Simulation summary

We ran PET-OMat-S (machine-learned potential) on cotunnite-type magnesium hydride and found that its volume is 8.3 Å³ per atom. When MgH2 (P42/mnm) is measured, the volume is 10.27 Å³/atom (diffraction).